{"compound": "Cu3Se2", "space_group": "P4mm, No. 99", "method": "WC", "formation energy per atom [eV atom⁻¹]": -0.04, "observed": "Cu3Se2 (P-421m): formation enthalpy -98.9 kJ/mol (powder, 298.15 K, calorimetry)"}
{"compound": "WTiO4", "space_group": "Cmmm", "system": "-3% biaxial strain in the (100) plane", "method": "SevenNet-0 (machine-learned potential)", "remark": "doubtful: it relaxed to a cell whose proportions differ from the given one's by over 8%", "strain energy E_s [meV atom⁻¹]": 30.39, "direction-averaged in-plane stress σ_ip (positive for tension) [GPa]": -14.74}
{"compound": "sulfuric anhydride", "space_group": "R-3c, No. 167", "method": "PBE0@PBE", "calculated bandgap energy [eV]": 3.77}
{"compound": "ordered GaP0.5As0.5", "space_group": "P-4m2, No. 115", "system": "+0.75% shear strain between [110] and [001]", "method": "GFN1-xTB (tight binding)", "strain energy E_s [meV atom⁻¹]": 0.165, "τ [GPa]": 0.312}
{"compound": "platinic oxide", "system": "isolated sheet, +1.6% biaxial strain in its plane", "method": "rSCAN", "min. optical phonon freq. at Γ (imag. as negative) [cm⁻¹]": 492.1}
{"compound": "lanthanum yttrium sulfide", "space_group": "P3m1, No. 156", "system": "+1% uniaxial strain along [11-20], other dimensions held", "method": "GW (G0W0@PBE)", "calculated min. direct gap [eV]": 3.100, "observed": "unstrained LaYS3 (P21/m): band gap 2.0 eV (at an unstated temperature)"}
{"compound": "ordered Hf0.5Ti0.5N", "space_group": "P4/mmm, No. 123", "system": "+1.5% biaxial strain in the (001) plane", "method": "DFT (PBEsol)", "lattice strain perpendicular to the (001) planes [%]": -0.663}
{"compound": "matlockite-type BaFCl", "system": "+2.4% biaxial strain in the (001) plane", "method": "PET-OMat-S (machine-learned potential)", "volume [Å3/atom]": 24.8, "observed": "unstrained BaFCl (P4/nmm): volume 23.25 Å³/atom (diffraction)"}
{"compound": "full-Heusler GaFeCo2", "method": "DFT (PBEsol)", "near-Fermi-level density of states (DOS, window half-width ≈ 0.2 eV) [states/eV per atom]": 0.292, "average Fermi velocity [10⁵ m/s]": 5.829, "spin polarization around the Fermi energy [%]": 48.55, "arithmetic mean of the Voigt and Reuss shear moduli [GPa]": 97.54, "VRH-averaged elastic modulus E [GPa]": 254.3, "single-crystal elastic constant C11 [GPa]": 285.3}
{"compound": "PbZrSr2O6", "space_group": "P4/mmm, No. 123", "method": "AM05", "conduction-band effective mass [mₑ]": 0.19}
{"compound": "tetragonal perovskite barium titanium oxide", "system": "+2% biaxial strain in the (001) plane, other dimensions held", "method": "rigid-ion Morse (force field)", "remark": "doubtful", "strain energy E_s [meV atom⁻¹]": 10.70, "direction-averaged in-plane stress σ_ip (positive for tension) [GPa]": 6.327}
{"compound": "Sc2InGaN4", "space_group": "Pmm2", "method": "DFT (PBE)", "volume [Å3/atom]": 11.6}
{"compound": "GaAlPSb", "space_group": "Pmm2", "method": "DFT (PBE)", "formation energy per atom [eV atom⁻¹]": -0.27}
{"compound": "InSbTe3", "space_group": "Cc, No. 9", "method": "PET-OMAD-S (machine-learned potential)", "formation energy per atom [eV atom⁻¹]": -0.10}
{"compound": "PbSi3C4", "space_group": "P3m1, No. 156", "method": "DFT (PBEsol)", "min. optical phonon freq. at Γ (imag. as negative) [cm⁻¹]": 89.30}
{"compound": "ordered CoGe0.25Si0.75", "space_group": "P21, No. 4", "method": "DFT (PBE)", "lattice parameter a [Å]": 6.320, "unit-cell edge length b [Å]": 4.482, "cell parameter along the c axis [Å]": 6.356, "ρ [g/cc]": 7.241, "mean nearest-neighbour (NN) spacing [Å]": 2.331, "β angle of the conventional unit cell [°]": 90.01}
{"compound": "CrKAs2O7", "space_group": "C2, No. 5", "method": "DFT (PBEsol)", "formation energy per atom [eV atom⁻¹]": -1.53}
{"compound": "Zn2SbBr", "space_group": "P3m1, No. 156", "system": "+3% uniaxial strain along [1-100], other dimensions held", "method": "PBE+D3(BJ)", "mean nearest-neighbour (NN) spacing [Å]": 2.591, "shortest Br nearest-neighbour distance [Å]": 2.681, "longest Br–X distance (X = first-shell neighbor) [Å]": 3.108}
{"compound": "Al3GaBi4", "space_group": "P-43m", "system": "-0.5% biaxial strain in the (001) plane", "method": "DFT (PBEsol)", "calculated bandgap energy [eV]": 0.00}
{"compound": "Sc4Y3N7", "space_group": "R-3m, No. 166", "system": "R-3m order with 29% unlike pairs", "method": "DFT (PBE)", "formation energy per atom [eV atom⁻¹]": -1.79}
{"compound": "VNbO4", "space_group": "Pmma", "system": "+3% uniaxial strain along [010]", "method": "r2SCAN+D3(BJ)-ATM", "near-Fermi-level density of states (DOS, window half-width ≈ 0.4 eV) [states/eV per atom]": 0.338, "spin polarization around the Fermi energy [%]": 60.60, "largest on-site spin moment [Bohr magnetons]": 1.144}
{"compound": "Al2CoCu", "space_group": "P4/mmm, No. 123", "method": "DFT (PBEsol)", "near-Fermi-level density of states (DOS, window half-width ≈ 0.2 eV) [states/eV per atom]": 0.467, "average Fermi velocity [10⁵ m/s]": 4.732, "spin polarization around the Fermi energy [%]": 4.77, "largest on-site spin moment [Bohr magnetons]": 0.285}
{"compound": "ordered ZnSe0.5S0.5", "space_group": "P-4m2, No. 115", "method": "rev-vdW-DF2", "arithmetic mean of the Voigt and Reuss shear moduli [GPa]": 28.71, "VRH-averaged elastic modulus E [GPa]": 75.09, "single-crystal elastic constant C11 [GPa]": 111.4, "single-crystal elastic constant C12 [GPa]": 31.20, "single-crystal elastic constant C13 [GPa]": 53.35}
{"compound": "Cd2MgS2Se", "space_group": "P3m1, No. 156", "method": "r2SCAN meta-GGA", "calculated min. direct gap [eV]": 2.014}